## barium sulfide (BaS2) (space group No. 15)
HSE06@PBE results
theoretical band gap: 2.6 eV
observed: BaS2 (C2/c): band gap = 2.72 eV (nanostructure, diffuse reflectance)

## Cs2Ga2AsPO (space group Cm)
r²SCAN results
theoretical band gap: 1.4 eV

## Ga3As2Sb (space group P31m)
HSE06 results
theoretical band gap: 0.5 eV

## barium bismuth oxide (BaBi2O6) (space group No. 162)
HSE06 results
theoretical band gap: 3.0 eV
observed: optical gap = 2.6 eV (diffuse reflectance)

## Pb3SSeTe (space group No. 12)
PBEsol results
theoretical band gap: 0.2 eV

## h-BN (space group No. 194), isolated sheet, 1-layer
r²SCAN results
theoretical band gap: 5.2 eV
observed: BN (hexagonal, P63/mmc): band gap = 5.9 eV (monolayer, 298 K, approximate value)

## francium nickel sulfide (Fr2Ni3S4) (space group No. 69)
HISS results
theoretical band gap: 2.9 eV

## CaYTeSe (space group No. 160), (11-20) face, 8.4 Å thin film
HSE06 results
theoretical band gap: 0.0 eV

## Ta2W2O11 (space group R-3m), sheet, 2 layers
PBEsol results
theoretical band gap: 2.9 eV

## barium magnesium bismuth hydride (BaMgBiH) (space group No. 156), (11-20) face, 4.8 Å thin film
HISS results
theoretical band gap: 1.6 eV

## intermetallic RbBaHgBi (space group No. 216)
HSE03 results
theoretical band gap: 1.0 eV

## intermetallic TaPt5 (space group No. 65), (010) face, 17.7 Å thin film
r2SCAN+SOC results
theoretical band gap: 0.0 eV

## GaSF (space group Pnnm), sheet, 2 layers
LDA results
theoretical band gap: 3.4 eV

## Cd2TeSe (space group No. 156)
HSE06 results
theoretical band gap: 1.1 eV

## intermetallic YAu4Sn (space group No. 123)
HSE06 results
theoretical band gap: 0.0 eV

## hafnium vanadium carbide (Hf4VC5), (001)-oriented film, approximately 11 Å thick, {100} in cubic notation, with germanium replacing the outermost carbon
r²SCAN results
theoretical band gap: 0.0 eV

## intermetallic HfCoNiIn (space group No. 216), (110) face, 6.6 Å thin film
HSEsol results
theoretical band gap: 0.0 eV

## β-PbO2 (space group P42/mnm), (001) surface, 5.1 Å film
HSE06 results
theoretical band gap: 1.5 eV
observed: bulk PbO2 (β, P42/mnm): optical gap = 1.7 eV

## V5Mo3 (space group P4/mmm), (110) surface, 10.7 Å film
HSE06 results
theoretical band gap: 0.0 eV

## Ti3V2C5, (010) film, about 8 Å thick, with Cr for the outermost Ti
BLYP results
theoretical band gap: 0.0 eV

## SrAu4ZnIn (space group I-4m2), (100) surface, 10.6 Å film
LDA results
theoretical band gap: 0.0 eV

## PtS2 (space group Fd-3m), (001) surface, 10.0 Å film
HSE06 results
theoretical band gap: 1.1 eV
observed: bulk PtS2 (P-3m1): band gap = 0.95 eV (layer-type structure)

## intermetallic RuRh4Ni (space group No. 6)
r²SCAN results
theoretical band gap: 0.0 eV

## beta-NaGaO2, (010) face, 3.6 Å thin film
HSE06 results
theoretical band gap: 3.8 eV

## Co3PdNi2 (space group P4/mmm), (101) surface, 4.9 Å film
HSE06 results
theoretical band gap: 0.0 eV

## Ni2AgCuIn8 (space group P422), (110) surface, 9.3 Å film
HSE06 results
theoretical band gap: 0.0 eV

## intermetallic Nb4IrRhAl6 (space group No. 164)
HSE06 results
theoretical band gap: 0.0 eV

## intermetallic Ta2Ru3 (space group No. 139), (110) face, 6.7 Å thin film
r²SCAN results
theoretical band gap: 0.0 eV

## Rb2PoCl6 (space group No. 87), (101) face, 6.0 Å thin film
HSE06 results
theoretical band gap: 4.5 eV

## magnesium cadmium mercury telluride (MgCdHg2Te4) (space group No. 160), (11-20) face, 11.5 Å thin film
rMS-RPBEl results
theoretical band gap: 1.0 eV

## intermetallic Li2WPd9 (space group No. 123)
HISS results
theoretical band gap: 0.0 eV

## Sr2CN2F2 (space group No. 164), (10-11) face, 9.6 Å thin film
HSE06 results
theoretical band gap: 4.4 eV